DFT results

Compound  Space group  Case  Method  Remark  Result  expt.
AlBNP  P3m1  -  DFT (r2SCAN)  -  ρ 3.001 g cm⁻³; ⟨d_NN⟩ 1.772 Å; lattice parameter a 3.157 Å; cell parameter along the c axis 5.305 Å; avg. NN distance at the P site (3 neighbors) 1.973 Å  -
L10 FeNi  P4/mmm  -  EAM (force field)  without LO-TO splitting  highest optical phonon frequency at Γ 512 1/cm  -
GaAlCs₂S₄  C2  (001) plane strained biaxially by -1.2%  DFT (r2SCAN)  -  lattice parameter a 7.429 Å; unit cell dimension b 12.22 Å; cell parameter along the c axis 5.853 Å; ρ 3.312 g cm⁻³; ⟨d_NN⟩ 2.608 Å; shortest center-to-vertex distance in the Al coordination polyhedron 2.256 Å  -
PtVSe₂Te₂  P2/m  using the TaPtSe₂Te₂ cell parameters  PBE+D3(BJ)  -  magnetic moment 0.24 μB per atom  -
AlSc₂N₃  Immm  (001) plane strained biaxially by +3%  CHGNet 0.3.0+D3(BJ) (machine-learned potential)  without LO-TO splitting  highest optical phonon frequency at Γ 502 1/cm  -
Mg2HfZrO6  P4/mmm  -  DFT-PBE  without LO-TO splitting  highest optical phonon frequency at Γ 835 1/cm  -
GaS  P-6m2  using the GaSe cell parameters  CHGNet 0.3.0+D3(BJ) (machine-learned potential)  without LO-TO splitting  highest optical phonon frequency at Γ 224 1/cm  unstrained GaS (layered hexagonal, P63/mmc): highest zone-centre phonon 359 cm⁻¹ (Raman spectroscopy)
TaLaO₄  Cmc2₁  -  PW91  doubtful: it includes the strain energy of another functional's geometry  heat of formation -3.35 eV per atom  -
CoB  Pnma  -  DFT-PBEsol  -  lattice parameter a 5.078 Å; unit cell dimension b 3.050 Å; cell parameter along the c axis 3.884 Å; ρ 7.702 g cm⁻³; ⟨d_NN⟩ 1.953 Å; shortest center-to-vertex distance in the Co coordination polyhedron 2.061 Å  a = 5.243, b = 3.037, c = 3.948 Å (diffraction, on the paper's own axes), density 7.25 g/cm³ (291 K)
Sn₄Pt₃Co  R3m  -  RPBE  doubtful: it includes the strain energy of another functional's geometry  heat of formation -0.22 eV per atom  -
ordered AlTe₀.₅Se₀.₅  R3m  -  PBE+D4  doubtful  conduction-band effective mass 0.39 m0  -
NaCl-type InSb  -  (001) plane strained biaxially by +1.5%  DFT-PBEsol  -  near-Fermi-level density of states (DOS, window half-width ≈ 0.2 eV) 0.632 states/eV per atom; mean carrier speed at the Fermi energy 9.969 10⁵ m/s; average in-plane normal stress (+ tensile, − compressive) 1.657 GPa  -
GeO₂  C2/c  -  HSE06@PBE  -  calculated E_g 5.48 eV  GeO2 (rutile, P42/mnm): band gap 4.68 eV (10 K, optical absorption)
W₄NbTaTi₂  P2/m  -  DFT-PBE  -  calculated E_g 0.00 eV  -
Al5InN6  C2/m  -  DFT-PBEsol  -  ρ 5.095 g cm⁻³; ⟨d_NN⟩ 2.007 Å; lattice parameter a 9.747 Å; unit cell dimension b 2.932 Å; cell parameter along the c axis 8.402 Å; β angle of the conventional unit cell 115.0 degrees  -
CuBe2As2  P-3m1  -  DFT (LDA)  -  near-Fermi-level density of states (DOS, window half-width ≈ 0.2 eV) 0.276 states/eV per atom; shear modulus (VRH average) 38.67 GPa; modulus of elasticity (Hill average) 103.0 GPa; C11 151.2 GPa; C12 70.13 GPa; C13 73.29 GPa  -